- MgAg2GeTe4 [I-4], -2.4% biaxial strain in the (001) plane: PBEsol theoretical smallest direct gap 0.235 eV
- Ga2InP2As [P3m1, No. 156], under an applied pressure of 6 GPa: GW (G0W0 from PBE) theoretical smallest direct gap 1.323 eV
- MgZnO2 [R-3m, No. 166]: LDA theoretical smallest direct gap 1.268 eV [measured: MgZnO2 (alloy, P63mc): band gap 4.5 eV (film)]
- In2Ga2PSbAs2 [C2, No. 5]: PBEsol (remark: doubtful: the gap is so narrow that the bands may be crossed or inverted) theoretical smallest direct gap 0.048 eV
- baddeleyite-type TiO2 [P21/c]: PBEsol theoretical smallest direct gap 2.264 eV [measured: TiO2 (anatase, I41/amd): smallest direct gap 3.5 eV]
- Cs3NbO8 [I-42m, No. 121]: HSE06@PBE theoretical smallest direct gap 5.263 eV
- LaAlO3 [Cm]: r2SCAN theoretical smallest direct gap 4.012 eV [measured: LaAlO3 (R-3c): band gap 5.6 eV (single crystal, optical measurement)]
- Sr2ZrTiO6 [Fm-3m, No. 225]: LDA theoretical smallest direct gap 2.414 eV
- Sn3Si5 [P-43m]: GW (G0W0 from PBE) theoretical smallest direct gap 0.932 eV
- WMoSTe3 [P3m1, No. 156]: r²SCAN+rVV10 theoretical smallest direct gap 0.869 eV
- Ga2PN [P-4m2, No. 115]: r²SCAN+D4 theoretical smallest direct gap 0.979 eV
- HfZrS2Se2 [Cm], +1.5% uniaxial strain along [001]: GW (G0W0 from PBE) theoretical smallest direct gap 1.209 eV